First-principles data

[GW (G0W0@PBE)] Bi1 O4 Sb1 (space group Cmmm, #65), +1.6% axial strain in the [010] direction: calculated E_g = 1.8 eV
[PBE] famatinite-type Cu₃AsSe₄, (100) in-plane biaxial strain of -0.75%: density of states N(E) averaged over approximately E_F ± 0.2 eV = 0.379 states/eV per atom, E_strained − E_unstrained = 0.571 meV per atom, average in-plane normal stress (+ tensile, − compressive) = -0.512 GPa
[PBE] Au2 Ga1 Li4 Pb1 (space group R3m, #160): lattice parameter a = 4.549 angstrom, c-axis length = 22.84 angstrom, density = 8.502 g/cm³, nearest-neighbor distance averaged over all atoms = 2.695 angstrom, shortest center-to-vertex distance in the Ga coordination polyhedron = 2.613 angstrom, distance from Ga to its farthest first-shell neighbor = 2.783 angstrom
[PBE+D3(BJ)] rhombohedral WS₂, (101̄0) in-plane biaxial strain of -1%: V/N = 17 A^3/atom [measured: unstrained WS2 (R3m): volume = 17.74 Å³/atom (diffraction)]
[HSE06] O3 Sr1 Ti1 (space group R3m, #160): calculated direct band gap = 4.114 eV [measured: O3 Sr1 Ti1 (cubic perovskite): smallest direct gap = 3.75 eV (Γ-Γ)]
[PBEsol] Co1 Ni1 Ru2 (space group R3̄m, #166): density of states N(E) averaged over approximately E_F ± 0.2 eV = 1.290 states/eV per atom, average band velocity magnitude at E_F = 3.506 10⁵ m/s, electron spin polarization in an energy window around E_F = -4.09 %, largest atomic spin magnetic moment = 0.997 Bohr magnetons
[PBEsol] WZ GaAs, shear strain of +2.25% between the [112̄0] and [11̄00] directions: E_strained − E_unstrained = 1.528 meV per atom, stress in shear = 0.942 GPa
[PBE] ordered Hf₀.₇₅Ti₀.₂₅W₂ (space group R3m, #160), +0.8% axial strain in the [0001] direction: density of states N(E) averaged over approximately E_F ± 0.4 eV = 0.476 states/eV per atom, E_strained − E_unstrained = 0.915 meV per atom, uniaxial stress (tension positive) = 2.164 GPa
[PBEsol] KYF4 (space group R-3m), -3.6% uniaxial strain along [11-20], other dimensions held: nearest-neighbor distance averaged over all atoms = 2.264 angstrom, shortest center-to-vertex distance in the Y coordination polyhedron = 2.138 angstrom, distance from Y to its farthest first-shell neighbor = 2.343 angstrom
[LDA (VWN)] cubic Ni₄N: magnetization M = 0.2 μB/atom
[MACE-MPA-0+D3(BJ) (machine-learned potential)] As1 O5 V1 (space group P1̄, #2), (001) in-plane biaxial strain of +3%: E_strained − E_unstrained = 10.06 meV per atom, average in-plane normal stress (+ tensile, − compressive) = 3.414 GPa
[PBEsol] cubic NiO, (110) biaxial strain, ε_∥ = +1.6%, ε_⊥ = 0 (remark: not the ground state): density of states N(E) averaged over approximately E_F ± 0.2 eV = 0.704 states/eV per atom, average band velocity magnitude at E_F = 2.770 10⁵ m/s, electron spin polarization in an energy window around E_F = -5.00 %, largest atomic spin magnetic moment = 1.396 Bohr magnetons [measured: unstrained NiO (Fm-3m): ordered moment = 2 μB (for Ni, bulk)]
[GFN1-xTB (tight binding)] ordered W₀.₂₅Mo₀.₇₅S₂ (space group Imm2, #44), (010) in-plane biaxial strain of +0.8% (remark: doubtful: it relaxed to a cell whose proportions differ from the given one's by over 8%): V/N = 18 A^3/atom
[AM05] Ge2 Si1 (space group P6̄m2, #187): V/N = 22 A^3/atom
[PBE] Fe1 La2 O6 Sc1 (space group P4/mmm, #123) (remark: doubtful: the cells may be in different spin or electronic states, so their differences needn't come from the stated change): V/N = 12 A^3/atom
[HSE06@PBE] 3C-SiC (space group F-43m): calculated direct band gap = 5.786 eV [measured: smallest direct gap = 6.0 eV (3C, 298 K)]
[PET-OMAD-S (machine-learned potential)] pyrite-type RuS2 (space group Pa-3), -1.5% uniaxial strain along [111]: V/N = 14 A^3/atom [measured: unstrained RuS2 (Pa-3): volume = 14.72 Å³/atom (diffraction)]
[HSE06@PBE] ordered Ge₀.₅Si₀.₅O₂ (space group Cm, #8), (100) in-plane biaxial strain of -3%: calculated E_g = 6.0 eV
[r2SCAN] Co1 P1 W1 (space group Pnma, #62): density of states N(E) averaged over approximately E_F ± 0.4 eV = 0.585 states/eV per atom
[PET-MAD-S 1.6 (machine-learned potential)] ordered CdS₀.₅Se₀.₅ (space group P4/mmm, #123): V/N = 22 A^3/atom
[r2SCAN] Ni3Al2TiO8 (space group Pmc21): magnetization M = 0.4 μB/atom
[r2SCAN] Cu2In5 (space group I4/mmm), at 8 GPa: V/N = 19 A^3/atom
[PBEsol] As1 Cu1 Ni1 Sb1 (space group P3m1, #156): calculated E_g = 0.0 eV
[PBE] Al1 As2 In4 P3 (space group R3m, #160), (0001) in-plane biaxial strain of -2.4% (remark: doubtful: the gap is so narrow that the bands may be inverted): average electron effective mass = 0.04 m₀
[SevenNet-l3i5 (machine-learned potential)] As4 Fe1 Mn3 (space group Pm, #6): E_f = -0.3 eV per atom
[PET-OMat-S (machine-learned potential)] O4 Pb1 V1 (space group Cmmm, #65) (remark: not the ground state): bulk modulus B = 167 GPa
[SCAN] Co1 Fe4 Ni2 (space group R3̄m, #166): magnetization M = 2.1 μB/atom
[LDA] alpha-SnO (space group P4/nmm), +2.4% biaxial strain in the (001) plane: calculated E_g = 0.4 eV [measured: unstrained SnO (P4/nmm): band gap = 0.7 eV (indirect, approximate)]
[PBEsol] As2 Cd1 Si1 (space group R3m, #160), (0001) in-plane biaxial strain of +1.2%: density of states N(E) averaged over approximately E_F ± 0.2 eV = 0.279 states/eV per atom, E_strained − E_unstrained = 2.240 meV per atom, average in-plane normal stress (+ tensile, − compressive) = 1.258 GPa
[PBE] Cr1 N4 Nb1 Ta2 (space group P3m1, #156): V/N = 12 A^3/atom
[PBE] TiSi3O8 (space group C2/m): lattice parameter a = 8.640 angstrom, cell length b = 5.555 angstrom, c-axis length = 4.343 angstrom, density = 4.145 g/cm³, nearest-neighbor distance averaged over all atoms = 1.799 angstrom, conventional-cell β = 90.84 deg
[WC] ordered Hf₀.₇₅Zr₀.₂₅O₂ (space group Pmm2, #25), (100) in-plane biaxial strain of +2.25%: average electron effective mass = 1.24 m₀